Simulation summary

| Formula | Symmetry | System | experiment | Functional | Remark | Result |
|---|---|---|---|---|---|---|
| (100) Co$_{5}$Ta surface | Cmmm | film 5.3 angstroms in thickness | - | r2SCAN | - | surface formation energy 2.65 J m-2 |
| (001) MgBaO$_{2}$ surface | Pnma | film 6.0 angstroms in thickness | - | HSE06 | - | CBM depth below vacuum 1.69 eV |
| Rh$_{4}$Ti$_{4}$As$_{3}$P | P-43m | - | - | PET-OMAD-S (machine-learned potential) | - | E$_{form}$ -0.92 eV per atom |
| AlIn$_{4}$ScN$_{6}$ | C2 | neutral nitrogen vacancy (next to 3 In and 1 Sc), 36-atom host supercell | - | MS1 | doubtful: the moment doesn't fit the electron count, so bands are partly filled on this k-mesh | M$_{tot}$ per cell 0.805 μB; largest on-site spin moment 0.116 μB |
| BaCoF6 | R-3m | - | - | PBEsol | doubtful | G$_{Hill}$ 23.38 GPa; E$_{VRH}$ 61.69 GPa; elastic stiffness constant C$_{11}$ 87.20 GPa; elastic stiffness constant C$_{12}$ 41.53 GPa; elastic stiffness constant C$_{13}$ 33.09 GPa; elastic stiffness constant C$_{33}$ 126.4 GPa |
| Pt$_{2}$Ge | P31m | zinc-for-germanium substitution (site 1 of 2), substituted fraction x = 1/18 | - | PBEsol | - | lattice parameter a 6.743 Å; lattice parameter c 3.472 Å; ⟨d⟩ from the doped site to its 9 NNs 2.589 Å; relative change in volume per atom -0.108 % |
| AuK$_{3}$Br$_{2}$ | Immm | - | - | PBEsol | - | G$_{Hill}$ 7.15 GPa; E$_{VRH}$ 18.39 GPa; isotropic Poisson ratio (VRH) 0.286; longitudinal wave speed c$_{L}$ in a polycrystal 2.542 km/s; v$_{t}$ (polycrystal) 1.393 km/s; Debye temperature (elastic) 140.6 K |
| (001) Sn$_{2}$CeLi surface | Cmcm | film 6.8 angstroms in thickness | - | PBEsol | - | surface formation energy 0.80 J m-2 |
| Zn$_{2}$HfMg | Fm-3m | copper-for-magnesium substitution, substituted fraction x = 1/8 | - | HSE06 | - | density of electronic states g(E) within roughly 0.4 eV on either side of the Fermi level 0.257 states/eV per atom |
| SnNiBaGe$_{2}$ | Fmm2 | - | - | r2SCAN | - | lattice parameter a 6.536 Å; length of lattice vector b 6.554 Å; lattice parameter c 10.34 Å; volumetric mass density 6.900 g/cm^3; average distance from each atom to its closest neighbor 2.690 Å; average distance from Ba to its 17 nearest neighbors 3.506 Å |
| (010) Y$_{6}$N$_{5}$F surface | C2/m | film 15.5 angstroms in thickness | - | r2SCAN | - | WF 2.94 eV |
| (010) Au$_{2}$RbPSe$_{4}$ surface | I222 | film 16.0 angstroms in thickness | - | HSE06 | - | surface formation energy 0.07 J m-2 |
| Mg2WPd9 | P4/mmm | - | - | r2SCAN-L | - | density of electronic states g(E) within roughly 0.4 eV on either side of the Fermi level 0.662 states/eV per atom |
| Ni$_{15}$MnMg$_{8}$ | R-3m | - | - | PBEsol | doubtful | spin polarization P close to the Fermi level 1.71 % |
| (100) VAgF$_{6}$ surface | C2/m | film 7.8 angstroms in thickness | - | HSE06 | - | calculated energy band gap 2.29 eV |
| IrAgCs$_{2}$Cl$_{6}$ | Fm-3m | neutral copper interstitial, 30-atom host supercell | - | HSE06 | - | calculated widest DOS gap near the Fermi level E$_{F}$ 1.806 eV; calculated energy gap between occupied and unoccupied states 0.000 eV |
| Au$_{2}$CaSi$_{2}$ | - | thin film exposing the (100) face, thickness of about 11 Å, with substitution of the outermost Au by Ag | - | OFR2 | - | WF 4.20 eV |
| CaY2Se4 | Imma | (110) surface, 8.7 Å film | - | LDA | - | calculated min. direct gap 1.511 eV |
| 3R-CuScO$_{2}$ | - | molybdenum-for-scandium substitution, substituted fraction x = 1/7 | undoped CuScO2 (3-layer polytype, R-3m): optical gap = 3.88 eV (powder, UV-vis absorption spectra) | MGGAC | - | calculated widest DOS gap near the Fermi level E$_{F}$ 1.814 eV; calculated energy gap between occupied and unoccupied states 1.814 eV |
| Pb$_{2}$GeBr$_{6}$ | P-31m | - | - | r2SCAN+rVV10 | - | directional harmonic mean hole mass ⟨1/m$_{h}$*⟩⁻¹ 0.953 m_e; G$_{Hill}$ 7.41 GPa; E$_{VRH}$ 19.38 GPa; elastic stiffness constant C$_{11}$ 35.72 GPa; elastic stiffness constant C$_{12}$ 13.10 GPa; elastic stiffness constant C$_{13}$ 10.25 GPa |
| trigonal GeSb$_{4}$Te$_{7}$ | - | ruthenium-for-germanium substitution, substituted fraction x = 1/4 | GeSb4Te7 (amorphous): optical gap = 0.5 eV (film, optical transmission) | r2SCANh | - | calculated widest DOS gap near the Fermi level E$_{F}$ 0.503 eV; calculated energy gap between occupied and unoccupied states 0.503 eV |
| La3GaO | R-3m | N substituting for O, 1 in 7 | - | r2SCAN | - | density of electronic states g(E) within roughly 0.4 eV on either side of the Fermi level 0.619 states/eV per atom |
| V2CuGa | P21/m | - | - | PET-OMat-S (machine-learned potential) | - | cell volume per atom 13.5 Å³/atom |
| In2GaP2As | I-4m2 | Mg substituting for Ga, 1 in 5 | - | HSE06 | - | calculated widest DOS gap near the Fermi level E$_{F}$ 1.309 eV; calculated energy gap between occupied and unoccupied states 0.000 eV |
| (100) NiCo$_{2}$Ta surface | I-4m2 | film 9.0 angstroms in thickness | - | r2SCAN | - | net spin moment 0.67 Bohr magnetons per atom |
| InPt$_{2}$Mg | P4/mmm | - | - | HSE06 | - | density of electronic states g(E) within roughly 0.4 eV on either side of the Fermi level 0.224 states/eV per atom |
| Pt$_{5}$RuTi$_{2}$ | Pbam | - | - | HSE12s | - | density of electronic states g(E) within roughly 0.4 eV on either side of the Fermi level 0.414 states/eV per atom |
| Co$_{4}$Nb$_{3}$TaP$_{4}$ | Pm | - | - | SevenNet-l3i5 (machine-learned potential) | - | incompressibility 235 GPa |
| PdTa | P4/nmm | - | - | optPBE-vdW | - | density of electronic states g(E) within roughly 0.4 eV on either side of the Fermi level 0.676 states/eV per atom |
| CeGe2Rh2 | I4/mmm, tetragonal | (100)-oriented surface, film thickness 6.2 Å | - | PBEsol | - | net spin moment 0.18 Bohr magnetons per atom |
| (11-20) Al$_{2}$AgCo surface | P-3m1 | film 8.5 angstroms in thickness | - | HSE06 | - | density of electronic states g(E) within roughly 0.2 eV on either side of the Fermi level 0.255 states/eV per atom; spin polarization P close to the Fermi level 10.94 %; largest on-site spin moment 1.769 μB |
| GeSbTe$_{3}$ | C2/m | - | - | PET-OMat-S (machine-learned potential) | - | E$_{form}$ -0.08 eV per atom |